DFT results

crystal; space group; method; result; observed
K1 O4 Ta1 Tl2; Cm; HSE06 hybrid DFT; computed band gap 3.98 eV; -
MgS; P42/mnm; r2SCAN meta-GGA; volume 23.6 Å³/atom; MgS (Fm-3m): volume 17.61 Å³/atom (diffraction)
Al1 Ni7; I4/mmm; HSE06 hybrid DFT; "density of states within about 0.2 eV of the Fermi level 0.263 states/eV per atom; spin polarisation near the Fermi level -4.70 %; largest spin moment on one atom 1.004 μB"; -
Ag1 Al4 Ni1; P4/mmm; OFR2; volume 16.5 Å³/atom; -
H1 Li1 Se1; Cc; AFQMC; cohesive energy 2.963 eV/atom; -
C3 V5 W1; P3m1; HSE06 hybrid DFT; computed band gap 0.00 eV; -
Au1 Ba1 Cu1 F6; C2; HSE03; computed band gap 2.25 eV; -
F6 Hg1 K1 Li1; P312; AM05; computed band gap 0.00 eV; -